Computed values

1. Ba$_{2}$BiIrO$_{6}$ (Fm$\bar{3}$m): SevenNet-0 (machine-learned potential) cell volume per atom 15.9 Å3/atom
2. alumina (R$\bar{3}$): LDA cell volume per atom 8.8 Å3/atom; vs measured: Al2O3 (R-3c): volume 8.48 Å³/atom (diffraction)
3. Pd3Co (C2/c): LDA mean density of states in a window of roughly ±0.2 eV centred on E$_{F}$ 1.212 states/eV per atom, electron spin polarization in an energy window around E$_{F}$ -65.39 %, largest on-site spin moment 1.972 μ_B; vs measured: Pd3Co (alloy, Fm-3m): ordered moment 2 μB (for Co, neutron diffuse scattering)
4. VHfTaSe$_{6}$ (P3m1): PBE+D3(BJ) a 3.516 Å, unit cell dimension c 17.96 Å, mass density 7.634 g cm⁻³, nearest-neighbor distance averaged over all atoms 2.585 Å, distance from selenium to the closest atom in its first coordination shell 2.514 Å, distance from selenium to the furthest atom in its first coordination sphere 2.636 Å
5. Ga8P5As3 (Pm): LDA heat of formation -0.37 eV/atom
6. Ga$_{2}$AlN$_{3}$ (P3m1): r²SCAN computed VBM–CBM gap 2.91 eV; vs measured: Ga2AlN3 (alloy, P63mc): band gap 4.09 eV (film, photoluminescence peak)
7. rock-salt scandium phosphide: PBE mean density of states in a window of roughly ±0.2 eV centred on E$_{F}$ 0.128 states/eV per atom, Hill-averaged shear modulus G$_{H}$ 63.70 GPa, polycrystalline Young's modulus (Hill) 157.0 GPa, elastic tensor component C$_{11}$ 219.5 GPa, elastic tensor component C$_{12}$ 36.78 GPa, elastic tensor component C$_{44}$ 49.87 GPa
8. Sn5C3Ge2 (P3m1): PET-MAD-S 1.6 (machine-learned potential) K$_{0}$ 41 GPa
9. Pb3ZrTi2O9 (Cm): LDA (remark: without LO-TO splitting) top zone-centre optical mode 823 cm^-1
10. V$_{2}$NP (R$\bar{3}$m): PBE computed VBM–CBM gap 0.00 eV
11. potassium hexafluoromolybdate(III) (Fm$\bar{3}$m): PBE cell volume per atom 19.0 Å3/atom
12. M'-type dysprosium tantalate, -1% [010] uniaxial strain: PBEsol (remark: not the ground state; doubtful) energy difference ΔE with respect to the unstrained lattice 0.684 meV atom⁻¹
13. BaYFe$_{4}$O$_{7}$ (P1): PBE+U largest on-site spin moment 4.180 μ_B
14. LaRh3Ga2 (P6/mmm), -2% biaxial strain in the (0001) plane: PBEsol a 5.461 Å, unit cell dimension c 3.886 Å, mass density 9.714 g cm⁻³, nearest-neighbor distance averaged over all atoms 2.610 Å, distance from gallium to the closest atom in its first coordination shell 2.502 Å, distance from gallium to the furthest atom in its first coordination sphere 2.502 Å
15. BeO (Fm-3m): r²SCAN (remark: doubtful: it includes the strain energy of another functional's geometry) heat of formation -2.44 eV/atom; vs measured: BeO (bromellite, P63mc): formation enthalpy -145.7 kcal/mol
16. 4H-zinc sulfide, +1.5% [11$\bar{2}$0]/[1$\bar{1}$00] shear strain: PBEsol computed VBM–CBM gap 2.09 eV; vs measured: unstrained ZnS (4H, P63mc): band gap 3.85 eV
17. Sc4In3N7 (R-3m): PET-OMAD-S (machine-learned potential) cell volume per atom 11.7 Å3/atom
18. TiCrCl6, sheet: PBE+D2 largest on-site spin moment 2.774 μ_B
19. WMo3S8 (Cm), -1% uniaxial strain along [010]: PBE+D3(BJ) a 12.16 Å, unit-cell edge length b 3.122 Å, unit cell dimension c 10.95 Å, mass density 5.886 g cm⁻³, nearest-neighbor distance averaged over all atoms 2.396 Å, distance from tungsten to the closest atom in its first coordination shell 2.399 Å
20. NaCl-type indium monotelluride, external pressure of 1 GPa: PBE (remark: without LO-TO splitting) top zone-centre optical mode 85 cm^-1
21. C (Fd-3m), +3% biaxial strain in the (001) plane: LDA lowest optical phonon frequency at Γ (imaginary shown as negative) 1254 cm^-1
22. Li$_{2}$SeO (P6$_{3}$mc): LDA mean density of states in a window of roughly ±0.2 eV centred on E$_{F}$ 0.229 states/eV per atom
23. rhombohedral barium titanate: r²SCAN (remark: doubtful: it includes the strain energy of another functional's geometry) relative total energy (Amm2 phase taken as zero) -0.39 meV atom⁻¹
24. magnesium metastannate (Pm$\bar{3}$m): PET-OMAD-S (machine-learned potential) cell volume per atom 12.7 Å3/atom